Calculated properties

InGaBP3 (Imm2), neutral In antisite on the Ga site (In_Ga), supercell of 30 atoms / TPSSh / calculated widest gap near the Fermi level 0.994 eV / calculated gap between filled and empty levels 0.994 eV
SrGeP2O8 (C2/c), neutral P interstitial, 48-atom cell / HSE06 / calculated widest gap near the Fermi level 2.366 eV / calculated gap between filled and empty levels 2.366 eV / net spin moment of the cell 1 μB / largest spin moment on one atom 0.167 μB
P (phosphorus) (Amm2), neutral P vacancy (V_P) (site 4 of 4), supercell of 24 atoms / r²SCAN+rVV10 / calculated widest gap near the Fermi level 0.615 eV / calculated gap between filled and empty levels 0.214 eV [measured: undoped P (orthorhombic black phosphorus (A17), Cmce): band gap 0.35 eV]
BiSb5Se2Te7 (P3m1), P substitutional on Se (P_Se) (3-fold site), on 1 of 6 sublattice sites / HSE06+D3(BJ) / calculated widest gap near the Fermi level 0.447 eV / calculated gap between filled and empty levels 0.000 eV